Simulation summary

CsNbWO6 [Cc] by r2SCAN => electronic permittivity by r2SCAN 4.61
CaZn$_2$N$_2$ [P-3m1] by r2SCAN => electronic permittivity by r2SCAN 6.97
LiSbSi2O6 [C2/c] by r2SCAN => electronic permittivity by r2SCAN 3.35
InSiHS [P-3m1] by r2SCAN => electronic permittivity by r2SCAN 5.87
LiAgI$_2$ [I-42d] by r2SCAN => electronic permittivity by r2SCAN 3.80
antifluorite Na$_2$Te by r2SCAN => electronic permittivity by r2SCAN 3.89
BaHgSiTe4 [I-4] by r2SCAN => electronic permittivity by r2SCAN 8.21
CaSn$_2$N$_2$ [P-3m1] by r2SCAN => electronic permittivity by r2SCAN 8.77
LaAlO$_3$ [Imma] by r2SCAN => electronic permittivity by r2SCAN 4.40 [measured: LaAlO3 (perovskite, R-3c): electronic permittivity = 4.51 (single crystal, FTIR reflectivity with factorized TO-LO fit)]
BaSn$_2$I$_6$ [P-31m] by r2SCAN => electronic permittivity by r2SCAN 5.01
Tl$_4$BSe$_3$Br [R3m] by r2SCAN => electronic permittivity by r2SCAN 6.67
Ba$_2$(BH$_4$)As [R3m] by r2SCAN => electronic permittivity by r2SCAN 5.33
LaBiO$_2$Cl$_2$ [P4mm] by r2SCAN => electronic permittivity by r2SCAN 4.82
NaLi$_2$NbSe$_4$ [C2] by r2SCAN => electronic permittivity by r2SCAN 7.13
LiBTe$_2$ [I-42d] by r2SCAN => electronic permittivity by r2SCAN 7.24
Tl$_2$ZnF$_4$ [I4/mmm] by r2SCAN => electronic permittivity by r2SCAN 3.40
SrCd$_2$As$_2$ [P-3m1] by r2SCAN => electronic permittivity by r2SCAN 11.24
RbLiO [Pnma] by r2SCAN => electronic permittivity by r2SCAN 2.95
Fr$_2$SnBi$_2$ [Ibam] by r2SCAN => electronic permittivity by r2SCAN 8.35
Mg2Ga2O5 [C2/m] by r2SCAN => electronic permittivity by r2SCAN 3.47
BaSrTi$_2$O$_6$ [Amm2] by r2SCAN => electronic permittivity by r2SCAN 5.53 [measured: Ba0.5Sr0.5TiO3 (alloy, Pm-3m): electronic permittivity = 5.37 (298 K, square of refractive index, film deposited at 0% OMR, refractive index squared)]
YAl$_2$AsSe$_6$ [P1] by r2SCAN => electronic permittivity by r2SCAN 6.18
Na(NH3)I [Cc] by r2SCAN => electronic permittivity by r2SCAN 2.42
LiH [P6$_3$/mmc] by r2SCAN => electronic permittivity by r2SCAN 3.25 [measured: LiH (Fm-3m): electronic permittivity = 3.6 (low temperature)]
CsLiBr$_2$ [P4/nmm] by r2SCAN => electronic permittivity by r2SCAN 2.79
V$_2$O$_5$ [Cmcm] by r2SCAN => electronic permittivity by r2SCAN 9.49 [measured: V2O5 (Pmmn): electronic permittivity = 4]
TlZnMoO$_4$(OH) [Pnma] by r2SCAN => electronic permittivity by r2SCAN 4.14
SrHfN2 [P4/nmm] by r2SCAN => electronic permittivity by r2SCAN 5.98
cation-ordered orthorhombic ZnTiN$_2$ by r2SCAN => electronic permittivity by r2SCAN 7.27
Sr2MgMoO6 [I4/m] by r2SCAN => electronic permittivity by r2SCAN 4.42
scheelite CaWO$_4$ by r2SCAN => electronic permittivity by r2SCAN 3.61 [measured: electronic permittivity = 3.65 (scheelite, in the basal plane)]
Cs$_2$PbF$_4$ [I4/mmm] by r2SCAN => electronic permittivity by r2SCAN 2.54